Simulation summary

1. Gd2Si2O7 [P21/c]: HISS theoretical band gap 7.33 eV
2. rosiaite-type manganese(II) antimonate, (11-20) surface plane, 10.4 Å thick film: HSE06 theoretical band gap 1.69 eV [experiment: MnSb2O6 (P321): band gap = 1.78 eV (nanostructure, photoacoustic spectroscopy)]
3. NbRh2Al, (110) thin film, t ≈ 8 Å, outermost Al atoms replaced with Sn: HISS theoretical band gap 0.00 eV
4. Ti2RuCoSi2 [Pmn2_1], (100) surface plane, 5.7 Å thick film: HSE06 theoretical band gap 0.00 eV
5. La2Mn2CGe2 [C2/m], (010) surface plane, 8.2 Å thick film: r2SCAN theoretical band gap 0.00 eV
6. PtPdTeSe3 [Pc], (010) surface, 18.0 Å film: rev-vdW-DF2 theoretical band gap 0.00 eV
7. TlAlPo2 [I4/mcm]: rMS-RPBEl theoretical band gap 0.28 eV
8. In2Sb2S3Te3 [Pm], sheet, 2 layers: r2SCAN+rVV10 theoretical band gap 0.00 eV
9. HfTi5In6 [Immm]: PBEsol theoretical band gap 0.00 eV
10. NiRu7Si12 [C222]: PBEsol theoretical band gap 0.00 eV
11. SrNiGa3 [I4mm]: HSE12s theoretical band gap 0.00 eV
12. hafnium trialuminide [Fmmm]: HSEsol theoretical band gap 0.00 eV [experiment: HfAl3 (I4/mmm): band gap = 0 eV (metallic, no gap)]
13. La5Se4S [I4/mmm]: HISS theoretical band gap 0.00 eV
14. ZrCu2Si2 [Fmmm]: SCAN theoretical band gap 0.00 eV
15. LaPd2Sn2 [C2/m], (110) surface, 13.0 Å film: HSE06 theoretical band gap 0.00 eV
16. Ga3NPSb [Cm], (010) surface plane, 5.6 Å thick film: HSE06 theoretical band gap 1.26 eV
17. La2YScO6 [R3]: HSE06 theoretical band gap 5.63 eV
18. Al3Ga2N3As2 [C2]: LDA theoretical band gap 1.11 eV
19. Hf2SiGeO8 [I-4m2]: PBEsol theoretical band gap 4.82 eV
20. In2Al2Te5S [Cm]: HSE06+D3(BJ) theoretical band gap 1.12 eV
21. Sc4PtCu2Al [R-3m], (11-20) surface, 9.2 Å film: PBEsol theoretical band gap 0.00 eV
22. Ca2Pd2Au3 [C2/m]: PBEsol theoretical band gap 0.00 eV
23. Ti4Mo2NiRh [P4/mmm]: r2SCAN theoretical band gap 0.00 eV
24. CsCuF3 [P4/mbm]: PBEsol+SOC theoretical band gap 0.00 eV
25. BaSrCdPBi [Cmc21], (100) surface, 6.9 Å film: HSE06 theoretical band gap 0.59 eV
26. BaBeAsH [P3m1]: SCAN+rVV10 theoretical band gap 1.74 eV
27. La6PS5 [C2/m]: MVS theoretical band gap 0.00 eV
28. Cs2UI6 [P-3m1]: HISS (remark: doubtful) theoretical band gap 3.27 eV
29. Nb3WCN3 [P3m1], (11-20) surface plane, 7.3 Å thick film: HSE12s theoretical band gap 0.00 eV
30. SrCa3Si2 [Pmc21]: HSE06 theoretical band gap 0.84 eV
31. ScBi4SbTe9 [Cm]: LDA theoretical band gap 0.77 eV
32. Ba2Sr2N2FBr [P2/m]: PBEsol theoretical band gap 1.15 eV